compound	space group	system	method	remark	result	measured
NbTiLu$_{2}$Ge$_{2}$	P-4m2	-	DFT-PBEsol	-	cell volume per atom 19.4 Å^3/atom	-
tetragonal zircon VBiO$_{4}$	I4$_{1}$/amd	-	DFT-PBEsol	-	cell volume per atom 14.2 Å^3/atom	volume 14.63 Å³/atom (diffraction)
MoHf$_{3}$	Immm	-	r²SCAN+SOC	-	density of states within about 0.2 eV of the Fermi energy 0.869 states/eV per atom; average Fermi velocity 3.747 10⁵ m/s	-
Ti3CoRh2	P4/mmm	-	DFT-PBEsol	-	theoretical electronic band gap 0.00 eV	-
Ga$_{3}$In$_{2}$As$_{4}$Sb	R3m	-	PBE0	-	theoretical lowest direct band-gap energy E$_{dir}$ 0.507 eV	-
InSc$_{2}$YN	P4/mmm	-	PET-OMAD-S (machine-learned potential)	-	minimum optical phonon frequency ω$_{min}$ at the Γ point (imaginary modes negative) 112.2 1/cm	-
SrLaNaSSe2	Cmcm	on the lattice of SrLaAgSSe2	DFT-HSE06	-	average distance from each atom to its closest neighbor 2.756 angstrom; average Na-site bond length (4 nearest neighbors) 2.640 angstrom	-
GaCd$_{2}$LiO$_{4}$	I-42m	-	DFT-HSE06	without LO-TO splitting	highest phonon wavenumber at q = 0 (without LO–TO splitting) 641 1/cm	-
Cu3In4	Cmmm	on the lattice of Rh3In4	DFT-HSE06	-	theoretical electronic band gap 0.00 eV	-
Fe$_{2}$TlNaS$_{4}$	Cm	-	DFT-PBEsol	not the ground state; doubtful	E$_{f}$ -0.54 eV/atom	-
Al$_{3}$RhPtRu	Amm2	-	DFT-HSE06	-	theoretical electronic band gap 0.00 eV	-
Ga$_{5}$Pd	P-62m	-	DFT-PBEsol	doubtful	density of states within about 0.2 eV of the Fermi energy 0.344 states/eV per atom	-
Ir$_{3}$Mn	Pm-3m	-	MACE-MPA-0 (machine-learned potential)	-	minimum optical phonon frequency ω$_{min}$ at the Γ point (imaginary modes negative) 117.9 1/cm	-
AlInPSb	R3m	-3.6% isotropic strain within the (0001) plane	DFT-PBEsol	-	cell volume per atom 25.8 Å^3/atom	-
WMo$_{3}$S$_{4}$Se$_{4}$	P1	-	PET-MAD-S 1.6+D3(BJ) (machine-learned potential)	-	highest Γ-point phonon frequency of the simulation cell 412.4 1/cm; energy of mixing ΔE$_{mix}$ (reference states: MoSSe and WSSe, both in space group Cm) -0.864 meV/atom	-
tetrataenite (FeNi)	-	+1.5% isotropic strain within the (110) plane	HSE03	-	minimum optical phonon frequency ω$_{min}$ at the Γ point (imaginary modes negative) 196.9 1/cm	-
ordered Sr$_{0.5}$Ca$_{0.5}$Ag	P4/mmm	-	PET-OMAD-S (machine-learned potential)	-	C$_{44}$ 18.92 GPa; Voigt-Reuss-Hill Poisson ratio ν$_{VRH}$ 0.281; polycrystalline longitudinal sound velocity 3.282 km s⁻¹; v$_{t}$ (polycrystal) 1.812 km s⁻¹; elastic Debye temperature θ$_{D}$ 202.4 K	-
LaAuO$_{2}$	R-3m	-	DFT-PBEsol	-	shear modulus (VRH average) 20.06 GPa; Hill-averaged Young's modulus 56.66 GPa; C$_{11}$ 154.8 GPa; C$_{12}$ 68.69 GPa; C$_{13}$ 81.69 GPa	-
BeLiP	R-3m	-	PET-OMAD-S (machine-learned potential)	-	shear modulus (VRH average) 55.78 GPa; Hill-averaged Young's modulus 131.2 GPa; C$_{11}$ 163.8 GPa; C$_{12}$ 33.54 GPa; C$_{13}$ 26.11 GPa; C$_{33}$ 117.8 GPa	-
WBa$_{2}$O$_{5}$	Pnma	uniaxial strain ∥ [100]: +3.6%, transverse dimensions constant	DFT-PBEsol	-	theoretical lowest direct band-gap energy E$_{dir}$ 2.975 eV	unstrained WBa2O5 (Pnma): band gap 3.9 eV (powder, UV-vis diffuse reflectance)
InWO$_{4}$	Cmmm	+3% biaxial strain in (001), no Poisson relaxation	DFT-PBEsol	-	density of states within about 0.2 eV of the Fermi energy 0.217 states/eV per atom; strain energy per atom 26.97 meV/atom; mean biaxial stress (tension positive) 10.97 GPa	-
In$_{5}$P$_{3}$AsSb	Cm	+2.25% biaxial strain in (001), no Poisson relaxation	DFT-r2SCAN	-	average distance from each atom to its closest neighbor 2.630 angstrom; minimum first-shell coordination distance d$_{min}$ of In 2.591 angstrom; longest In bond length in the first coordination shell 2.846 angstrom	-
Pt$_{5}$Ag	C2/m	-	PET-OMat-S (machine-learned potential)	-	E$_{f}$ 0.00 eV/atom	-
Zr5Sn	Cmmm	-	DFT-r2SCAN	-	theoretical electronic band gap 0.00 eV	-
Y$_{8}$Si$_{5}$C	I-4	+1.2% isotropic strain within the (001) plane	DFT-r2SCAN	without LO-TO splitting	highest phonon wavenumber at q = 0 (without LO–TO splitting) 350 1/cm	-
Al$_{2}$Cu$_{3}$La	P6/mmm	-	PET-OMat-S (machine-learned potential)	without LO-TO splitting	highest phonon wavenumber at q = 0 (without LO–TO splitting) 303 1/cm	-
Ni$_{2}$Pt$_{2}$GeSi	P4mm	-	DFT-r2SCAN	-	density of states within about 0.2 eV of the Fermi energy 0.121 states/eV per atom; ħω_p (directional average) 3.626 eV; ab-plane unscreened plasma frequency 3.806 eV; c-axis Drude plasma frequency 3.238 eV; product of resistivity and electron mean free path, averaged over directions 29.14 10⁻¹⁶ Ω m²; ρλ perpendicular to the c-axis 26.46 10⁻¹⁶ Ω m²	-
Cd$_{2}$MgSTe$_{2}$	C2	-	DFT-PBEsol	-	E$_{f}$ -0.51 eV/atom	-
VNb$_{2}$Ti	F-43m	-	DFT-PBEsol	without LO-TO splitting	highest phonon wavenumber at q = 0 (without LO–TO splitting) 231 1/cm	-
NbScLaNaO$_{6}$	R3	-	DFT-r2SCAN	-	mean high-frequency relative permittivity 4.079; n$_{avg}$ (long-wavelength limit, mean over directions) 2.019; Δn (n$_{e}$ − n$_{o}$) -0.041	-
Zr6WPt	I4/mmm	at 4.5 GPa	DFT-r2SCAN	-	minimum optical phonon frequency ω$_{min}$ at the Γ point (imaginary modes negative) 105.1 1/cm	-
K2PtS2	Immm	-	DFT-HSE06	-	theoretical electronic band gap 2.39 eV	-